Computed values

- zinc-blende silicon carbide: SCAN volume per atom 10.3 Å3/atom; vs measured: volume = 10.35 Å³/atom (diffraction)
- Hg₃Zn₃Se₃TeS₂ (P31m, no. 157): GGA-PBE volumetric mass density 6.384 g/cc, average nearest-neighbor distance 2.514 Å, lattice constant a 7.265 Å, unit-cell edge length c 6.979 Å, average bond length from Te to its 4 closest atoms 2.754 Å, average bond length from S to its 4 closest atoms 2.467 Å
- TiMoN₂ (titanium molybdenum nitride) (P3̄m1, no. 164), (101̄0)-oriented surface, t_film = 7.4 Å: GGA-PBE density of states within about 0.2 eV of the Fermi energy 0.601 states/eV per atom
- LaRh₂As₂ (lanthanum rhodium arsenide) (P4/nmm, no. 129): GGA-PBE volume per atom 18.9 Å3/atom
- CdPbO₂ (cadmium lead oxide) (P4mm, no. 99), 2D form, number of layers: 4: DFT-LDA theoretical energy gap 0.82 eV
- Ga3BP3Sb (P3m1), neutral P-on-Ga antisite (site 2 of 3), 32-atom cell, from the pure elements: GGA-PBE (remark: doubtful: it includes the strain energy of another functional's geometry) defect formation enthalpy ΔHf 2.14 eV
- Bi₂Sb₂SeTe₅ (C2/m, no. 12): PET-MAD-S 1.6+D3(BJ) (machine-learned potential) GH 16.73 GPa, polycrystalline Young's modulus (Hill) 42.37 GPa
- ε-molybdic oxide, 2D form, number of layers: 2: vdW-DF2 electron affinity χ 7.01 eV; vs measured: MoO3 (Pnma): electron affinity = 6.4 eV
- CaF2 (Fm-3m): GGA-PBE lattice constant a 5.509 Å; vs measured: a = 5.46 Å (host lattice for dilute Eu2+ doping)
- ZrGeSi₄N₈ (Pm, no. 6): GGA-PBE (remark: doubtful: the cell and its end members may not have kept one structure) excess enthalpy over a mechanical mixture of P21/m GeSi₂N₄ and P21/m ZrSi₂N₄ 35.28 meV atom⁻¹
- purple plague (AuAl₂) (Fm3̄m, no. 225): DFT-LDA density of states within about 0.2 eV of the Fermi energy 0.308 states/eV per atom, average Fermi velocity 10.83 10⁵ m/s
- Zr4CN3 (Pm-3m): GGA-PBEsol density of states within about 0.4 eV of the Fermi energy 0.285 states/eV per atom